DFT results

Compound, Space group, System, lab value, Theory, Result
orthorhombic ThSc4, Cmmm, -, -, DFT-r2SCAN, E_form 0.0 eV/atom
cubic Hf2TcIr, Fm-3m, (110) slab, -, DFT-r2SCAN, work function 4.5 eV
hexagonal Sc5Al4, P6_3/mcm, -, -, DFT-r2SCAN, calculated bandgap 0.0 eV
orthorhombic AgTaWO6, Pna2_1, -, -, DFT-HSE06, net magnetization 0.0 μB/atom
monoclinic Si2TeSe2, Cc, -, -, r²SCAN+rVV10, "lattice contribution to the thermal conductivity at 300 K, maximized over direction (Boltzmann equation, r2SCAN functional) 0.74 W m-1 K-1"
BaIr2Ga2, P4/nmm, spin-orbit: if heavy, -, "Eliashberg theory (on r²SCAN's linear response, with PBEsol's spin-orbit correction)", "T_c (iso. Eliashberg, r2SCAN, incl. any SOC correction) 0.0 K; T_c (anisotropic Eliashberg, r2SCAN, any SOC correction included) 0.0 K; λ_ep 0.354; ω_log 10.0 meV; electronic heat capacity coefficient calculated with r2SCAN, after any correction for spin-orbit interaction 6.24 mJ/(mol K²); r2SCAN λ⟨ω²⟩ with spin-orbit correction where applied 61 meV²"
tetragonal ScHfSb, I4/mmm, start: r²SCAN, -, G0W0@r²SCAN, hot-electron lifetime at 2 eV (G0W0) 4.3 fs; mean free path for inelastic scattering of 2 eV electrons at the G0W0 level 1.2 nm; inelastic lifetime τ of 2 eV holes in the G0W0 approximation 4.0 fs; hot-hole inelastic mean free path λ_h at 2 eV from one-shot GW 1.1 nm; mean free path for inelastic scattering of 5 eV electrons at the G0W0 level 0.4 nm
Sr2Ir2Cu, Immm, -, -, "r²SCAN, with independent particles", film k at 193 nm 1.51; film refractive index at 193 nm 1.16; film thickness required to reach an optical density of 3 at 193 nm 74 nm
CuCdAlTe3, Cc, -, -, DFT-r2SCAN, mass density 5.44 g/cc; energy above the convex hull of competing phases 14 meV atom⁻¹; cohesive energy E_c 3.02 eV/atom
hexagonal pentatitanium trisilicide, P6_3/mcm, -, volume = 15.57 Å³/atom (diffraction), DFT-r2SCAN, V/N 15 Å³ per atom
rhombohedral Ti3O2, R-3c, -, -, DFT-r2SCAN, mass density 5.25 g/cc; energy above the convex hull of competing phases 55 meV atom⁻¹; cohesive energy E_c 6.21 eV/atom; density of states at the Fermi energy 0.25 per eV per atom
trigonal Mg2MnF6, P-31m, -, -, DFT-HSE06, highest Γ-point phonon frequency without LO–TO splitting (HSE06) 466 1/cm; HSE06 integrated intensity of the strongest infrared band 1174 km/mol per formula unit; summed intensity of all IR-active modes per unit volume with the HSE06 hybrid functional 22.89 km/mol per Å³; fraction of the total IR intensity in the strongest line (HSE06) 49 %; position of the strongest IR peak (HSE06) 408 1/cm
hexagonal Sc2InS, P6_3/mmc, spin-orbit: if heavy, -, isotropic Eliashberg theory in r²SCAN, "T_c (iso. Eliashberg, r2SCAN, incl. any SOC correction) 0.0 K"
rhombohedral Ca3SnTe4, R-3m, -, -, DFT-r2SCAN, mass density 4.76 g/cc; energy above the convex hull of competing phases 25 meV atom⁻¹; cohesive energy E_c 3.81 eV/atom
orthorhombic YWB4, Pbam, "temperature: 300, mass of: B, mass: 32.0", -, "Boltzmann equation in the hybrid HSE06, with B's mass set to 32", "orientationally averaged κ_ph at T = 300 K from the BTE with HSE06 force constants and an artificial mass for one element 23.95 W m-1 K-1; largest principal value of the HSE06 BTE lattice thermal conductivity tensor at 300 K after mass substitution on one element 28.08 W m-1 K-1; smallest principal value of the HSE06 BTE lattice thermal conductivity tensor at 300 K with the mass of one element artificially altered 20.34 W m-1 K-1; ratio of maximum to minimum directional lattice thermal conductivity at 300 K from the Boltzmann transport equation with HSE06 and a modified atomic mass for one element 1.38; average isotopically pure lattice thermal conductivity at 300 K (BTE, HSE06, atomic mass of one element changed) 25.40 W m-1 K-1; phonon ⟨Γ/ω⟩ at 300 K (HSE06, BTE, modified mass for one element) 0.32 %"
orthorhombic ThCu6Al6, Immm, -, -, DFT-r2SCAN, shear modulus G 83 GPa; Young's modulus 204 GPa